[vdW-DF-C09] Nb₂S₃Se in P6̄m2, P3m1-ordered, unlike-pair fraction 15% (remark: doubtful): density of states within about 0.4 eV of the Fermi level = 0.700 states/eV per atom
[DFT (LDA)] CdSe₄Sn₃ in C2/m: density of states within about 0.4 eV of the Fermi level = 0.096 states/eV per atom
[WC] HfN₃W₂ in P2/m, P = 10 GPa: density of states within about 0.4 eV of the Fermi level = 0.521 states/eV per atom
[RPBE] Ge₂Si₂TiZr in P2: density of states within about 0.4 eV of the Fermi level = 0.371 states/eV per atom
[DFT-PBEsol] Hf3ZrN4 in P2/m: density of states within about 0.4 eV of the Fermi level = 0.286 states/eV per atom, energy relative to the C2/m order with 42% unlike pairs = 0.947 meV/atom
[DFT (LDA)] C₄Ge₄NbSi₇ in P3m1: density of states within about 0.4 eV of the Fermi level = 0.298 states/eV per atom
[DFT-PBEsol] Hf4Co7Ge6 in Im-3m, -2.4% biaxial strain in the (110) plane (remark: doubtful: the average over energy may be far from the value at the Fermi level itself, and can even change the other way): density of states within about 0.4 eV of the Fermi level = 0.435 states/eV per atom
[DFT (LDA)] Co₂Ga₁₀HfSr in Pmmm: density of states within about 0.4 eV of the Fermi level = 0.319 states/eV per atom
[DFT-r2SCAN] Ag₃Au₂Bi₂In₅ in Cm: density of states within about 0.4 eV of the Fermi level = 0.344 states/eV per atom
[DFT-PBEsol] Sb₇V₃ in Im3̄m, lattice parameters set to Mo₃Sb₇ values: density of states within about 0.4 eV of the Fermi level = 0.917 states/eV per atom
[SCAN] Co₆Fe₃GeSi₂ in P3̄m1: density of states within about 0.4 eV of the Fermi level = 0.275 states/eV per atom, spin polarisation near the Fermi level = 5.62 %, largest spin moment on one atom = 3.078 μB
[PBE+D3(BJ)] MoS₈TiW₂ in P3m1: density of states within about 0.4 eV of the Fermi level = 0.134 states/eV per atom
[LDA (VWN)] Mg10CdPb in P-62m: density of states within about 0.4 eV of the Fermi level = 0.392 states/eV per atom
[DFT (LDA)] Co₂Te₄Zn in Fd3̄m: density of states within about 0.4 eV of the Fermi level = 0.566 states/eV per atom
[DFT-PBEsol] alpha-C₂SiTi₃: density of states within about 0.4 eV of the Fermi level = 0.301 states/eV per atom, shear modulus (Hill average) = 150.6 GPa, Young's modulus (Hill average) = 360.0 GPa, elastic constant C11 = 386.1 GPa, elastic constant C12 = 94.58 GPa, elastic constant C13 = 109.5 GPa; vs expt.: shear modulus = 139 GPa, Young's modulus = 325 GPa
[DFT-PBE] Ge₃LiSr₂ in Pnnm, -3% [010] uniaxial strain: density of states within about 0.4 eV of the Fermi level = 0.237 states/eV per atom
[revPBE] Ba₃Mn₂N₆Sr₃ in P6̄, +3% (0001) biaxial strain: density of states within about 0.4 eV of the Fermi level = 0.426 states/eV per atom, spin polarisation near the Fermi level = 62.54 %, largest spin moment on one atom = 1.189 μB
[DFT (LDA)] Br₂Fe₂O₅Sr₃ in I4/mmm (remark: not the ground state): density of states within about 0.4 eV of the Fermi level = 0.351 states/eV per atom, spin polarisation near the Fermi level = -24.91 %, largest spin moment on one atom = 2.916 μB; vs expt.: ordered moment = 4.08 μB (for Fe, 4 K, neutron powder diffraction)
[DFT-PBE] trogtalite (CoSe₂), +2% [111] uniaxial strain: density of states within about 0.4 eV of the Fermi level = 0.724 states/eV per atom, energy relative to the unstrained cell = 3.024 meV/atom, uniaxial stress, positive in tension = 2.831 GPa
[DFT-PBE] Co₂Fe₃Pt in P4/mmm, -2.25% (001) biaxial strain: density of states within about 0.4 eV of the Fermi level = 1.054 states/eV per atom, spin polarisation near the Fermi level = -42.09 %, largest spin moment on one atom = 2.709 μB
[revPBE] HfO₈TiW₂ in Cmm2: density of states within about 0.4 eV of the Fermi level = 0.456 states/eV per atom
[DFT-r2SCAN] CoNiSi₄ in C2/m: density of states within about 0.4 eV of the Fermi level = 0.177 states/eV per atom
[optB88-vdW] NbS₇SeW₃ in P3m1, -1% (0001) biaxial strain: density of states within about 0.4 eV of the Fermi level = 0.194 states/eV per atom
[LDA (VWN)] GeSi₃Ti₂ in C222, +5.4% [010]/[001] shear strain: density of states within about 0.4 eV of the Fermi level = 0.375 states/eV per atom
[DFT (LDA)] Ir3Ge7-type Mo₃Sb₇: density of states within about 0.4 eV of the Fermi level = 0.832 states/eV per atom
[AM05] Ge₄NiPtRu₂ in Pm: density of states within about 0.4 eV of the Fermi level = 0.438 states/eV per atom
[r²SCAN+rVV10] NbS₈W₃ in Pmm2: density of states within about 0.4 eV of the Fermi level = 0.246 states/eV per atom
[GFN1-xTB (tight binding)] CSi₇ in C2/m, +1.5% (001) biaxial strain: density of states within about 0.4 eV of the Fermi level = 0.120 states/eV per atom
[PBE+D3(BJ)] ReSe₈TaW₂ in Pmm2: density of states within about 0.4 eV of the Fermi level = 0.379 states/eV per atom
[rev-vdW-DF2] AlN₃P₂ in C2/m, +0.5% (001) biaxial strain (remark: doubtful): density of states within about 0.4 eV of the Fermi level = 0.155 states/eV per atom
[DFT-r2SCAN] Ir11Ni in P-6m2: density of states within about 0.4 eV of the Fermi level = 1.202 states/eV per atom
[DFT-PBEsol] NbTaN2 in P-6m2, P-6m2 order with 25% unlike pairs: density of states within about 0.4 eV of the Fermi level = 0.119 states/eV per atom